{"formula": "Cs2AgAuBr6", "sg": "I4/mmm", "xc": "r2SCAN meta-GGA", "mean electron mass [electron masses]": 0.32}
{"formula": "Ru9Zn7Sb8", "sg": "Fm-3m", "case": "As-on-Sb substitution (AsSb) (4-fold site), 1 out of 8", "xc": "DFT (PBEsol)", "substitution energy [eV]": 0.04}
{"formula": "ZnBi2F8", "sg": "C2/m", "case": "(010) surface, 7.3 Å film", "xc": "WC", "ionization potential [eV]": 7.59}
{"formula": "TaNb2VN4(11-20) slab", "sg": "P3m1", "case": "5.8 Å thick film", "xc": "r2SCAN meta-GGA", "net moment [μB per atom]": 0.04}
{"formula": "TaNbMoMn", "sg": "F-43m", "case": "(110) surface, 6.6 Å film", "xc": "HSE06 hybrid DFT", "density of states within about 0.2 eV of the Fermi level [states/eV per atom]": 0.673, "spin polarisation near the Fermi level [%]": -18.99, "largest spin moment on one atom [μB]": 4.064}
{"formula": "In4Ga3Sb7", "sg": "I-4m2", "case": "Zn substituting for Ga (site 2 of 2), 1 in 6", "xc": "r²SCAN+D3(BJ)", "remark": "doubtful: it includes the strain energy of another functional's geometry", "substitution energy [eV]": 0.50}
{"formula": "Sr2NiCu3Si2", "sg": "P3m1", "case": "neutral Si-on-Cu antisite defect (SiCu) (site 2 of 3), cell size N_atoms = 32", "xc": "BEEF-vdW", "density of states within about 0.4 eV of the Fermi level [states/eV per atom]": 0.414}
{"formula": "Ag9Cu9Al16In2", "sg": "Cm", "case": "two solute atoms near each other", "xc": "DFT (PBEsol)", "density of states within about 0.4 eV of the Fermi level [states/eV per atom]": 0.306, "interaction energy of the pair (negative for attraction) [eV]": -0.213}
{"formula": "BaSrZr2O6", "sg": "I-42m", "xc": "rigid-ion Morse (force field)", "shear modulus (Hill average) [GPa]": 97.78, "Young's modulus (Hill average) [GPa]": 243.2, "elastic constant C11 [GPa]": 252.7, "elastic constant C12 [GPa]": 99.60, "elastic constant C13 [GPa]": 87.90, "elastic constant C33 [GPa]": 387.4}
{"formula": "Ag4Ga4Se7S", "sg": "P1", "xc": "HSE06 hybrid DFT", "mean electron mass [electron masses]": 0.13}
{"formula": "K2AgAuS2(010) slab", "sg": "C2/m", "case": "9.5 Å thick film", "xc": "r2SCAN meta-GGA", "ionization potential [eV]": 4.61}
{"formula": "Sr2Sn2SeS3", "sg": "Cm", "xc": "r²SCAN-L", "hole mass (harmonic mean over directions) [m_e]": 0.139}
{"formula": "CaAg2TeSe4(110) slab", "sg": "Imma", "case": "14.1 Å thick film", "xc": "HSE06 hybrid DFT", "density of states within about 0.2 eV of the Fermi level [states/eV per atom]": 0.061}
{"formula": "RhCu5(10-10) slab", "sg": "R32", "case": "5.1 Å thick film", "xc": "HSE12", "work function [eV]": 4.44}
{"formula": "Cu2In2Se3S", "sg": "C2", "xc": "PBEsol+U", "remark": "doubtful: it includes the strain energy of another functional's geometry", "energy of mixing from CuInSe2 and CuInS2 in the I-42d structure [meV/atom]": 1.965}
{"formula": "Ta4NbW3Ir2", "sg": "Amm2", "xc": "HSE06 hybrid DFT", "remark": "doubtful: the cell and its end members may not have kept one structure", "energy of mixing from Ta2W2Ir and Ta2Nb2Ir in the I4/mmm structure [meV/atom]": -25.92}
{"formula": "La2FeGe4", "sg": "Amm2", "xc": "PBEsol+DMFT", "calculated band gap [eV]": 0.00}
{"formula": "Rb3As2", "sg": "C2/c", "case": "neutral Li interstitial, 30-atom cell", "xc": "r2SCAN meta-GGA", "largest shift of a host atom [Å]": 0.730}
{"formula": "ordered In0.5Ga0.5P", "sg": "Cm", "xc": "r²SCAN+rVV10", "volume [Å³ per atom]": 22.7}
{"formula": "Cu2GeTe3", "sg": "Cmc21", "xc": "DFT (PBEsol)", "reflectance at 589 nm [%]": 38.95, "refractive index at 589 nm": 3.368, "extinction coefficient at 589 nm": 1.729, "refractive index at 193 nm": 1.485, "extinction coefficient at 193 nm": 2.396}
{"formula": "IrRh2Pt(11-20) slab", "sg": "R-3m", "case": "8.1 Å thick film", "xc": "r2SCAN meta-GGA", "calculated band gap [eV]": 0.00}
{"formula": "silver(II) hexafluoroantimonate", "sg": "P-1", "case": "nanosheet, 2 monolayers", "xc": "HSEsol+SOC", "work function [eV]": 10.26}
{"formula": "Ruddlesden-Popper Ba2ZrO4", "sg": "I4/mmm", "case": "C substituting for O (next to 2 Zr), 1 in 20", "xc": "r2SCAN meta-GGA", "net spin moment of the cell [μB]": 2}
{"formula": "Ba4PdAu", "sg": "C2/c", "case": "(001) surface, 12.7 Å film", "xc": "r²SCAN+rVV10", "calculated band gap [eV]": 0.00}
{"formula": "manganese(II) bromide", "sg": "P6_3mc", "case": "neutral Br vacancy defect (VBr) (site 2 of 2), cell size N_atoms = 24", "xc": "r²SCAN50", "calculated widest gap near the Fermi level [eV]": 3.561, "calculated gap between filled and empty levels [eV]": 3.173, "net spin moment of the cell [μB]": 39, "largest spin moment on one atom [μB]": 4.656, "experimental value": "MnBr2 (P-3m1): band gap = 5.1 eV (film, 2 layers, 1.7 K, scanning tunnelling spectroscopy)"}
{"formula": "In2AlNAs2", "sg": "P3m1", "xc": "DFT (PBEsol)", "elastic constant C33 [GPa]": 145.0, "elastic constant C44 [GPa]": 26.99, "Poisson's ratio (Hill average)": 0.324, "Vickers hardness (empirical estimate) [GPa]": 4.473, "longitudinal speed of sound in a polycrystal [km/s]": 4.623, "transverse speed of sound in a polycrystal [km/s]": 2.358}
{"formula": "NbPtGe", "sg": "P-6m2", "xc": "DFT-LDA", "density of states within about 0.4 eV of the Fermi level [states/eV per atom]": 0.683}
{"formula": "WTe2", "case": "sheet", "xc": "r2SCAN meta-GGA", "electron affinity [eV]": 3.74}
{"formula": "NbMo3WAl", "sg": "Cm", "xc": "PET-OMat-S (machine-learned potential)", "shear modulus (Hill average) [GPa]": 80.22, "Young's modulus (Hill average) [GPa]": 213.1, "highest zone-centre vibration of the computed cell [cm⁻¹]": 306.5, "energy of mixing from Mo4WAl and Nb4WAl in the C2/m structure [meV/atom]": 1.256, "Poisson's ratio (Hill average)": 0.328, "longitudinal speed of sound in a polycrystal [km/s]": 5.571}
{"formula": "IrB3(11-20) slab", "sg": "P-6m2", "case": "4.4 Å thick film", "xc": "HSE06 hybrid DFT", "remark": "doubtful: it includes the strain energy of another functional's geometry", "surface energy [J/m²]": 2.15}
{"formula": "Mg3LaAl8", "sg": "P3", "case": "neutral Mg-on-Al antisite defect (MgAl) (site 1 of 4), vs. pure elements, 36 atoms/cell", "xc": "LDA+SOC", "remark": "doubtful: it includes the strain energy of another functional's geometry", "defect formation energy [eV]": 0.15}
{"formula": "In5GaSe4S2", "sg": "P3m1", "case": "neutral S vacancy defect (VS) (site 2 of 2), vs. pure elements, 36 atoms/cell", "xc": "r²SCAN+rVV10", "defect formation energy [eV]": 2.87}